{"compound": "GeBi2Se2Te2", "space_group": "R3m", "system": "sheet, 2 layers", "method": "DFT-LDA", "remark": "doubtful", "conduction band minimum below the vacuum level [eV]": 5.3}
{"compound": "tetragonal C₂Sr", "system": "lanthanum incorporated on the strontium sublattice, sublattice concentration 1/8", "method": "r2SCAN meta-GGA", "substitutional energy [eV]": -0.3}
{"compound": "Hf2ZrSe6", "space_group": "P-3m1", "system": "P substituting for Se (site 1 of 3), 1 in 24", "method": "DFT-LDA", "calculated ε(lowest unoccupied) − ε(highest occupied) [eV]": 0.000}
{"compound": "(010) C₃CaCd₂N₆ surface", "space_group": "C2/m", "system": "film thickness 10.7 Å", "method": "r2SCAN meta-GGA", "⟨dNN⟩ [Å]": 1.501, "z_max − z_min of the slab's atomic positions [Å]": 9.025, "shortest interatomic distance d_min [Å]": 1.226}
{"compound": "alpha2-GaTi₃", "system": "neutral titanium-site vacancy, 24-atom host supercell, Ti-rich regime", "method": "r2SCAN meta-GGA", "ΔEf [eV]": 2.0}
{"compound": "aurostibite (AuSb₂)", "method": "revPBE", "calculated electronic band gap [eV]": 0.0, "measured": "band gap = 0 eV (a metal, no gap)"}
{"compound": "O₈WZr₃", "space_group": "P1", "method": "GGA-PBE", "avg. distance from W to its 7 NNs [Å]": 2.095}
{"compound": "MoSe₃TaTe", "space_group": "P3m1", "system": "niobium incorporated on the molybdenum sublattice, sublattice concentration 1/4", "method": "r2SCAN meta-GGA", "remark": "doubtful: it includes the strain energy of another functional's geometry", "substitutional energy [eV]": -0.6}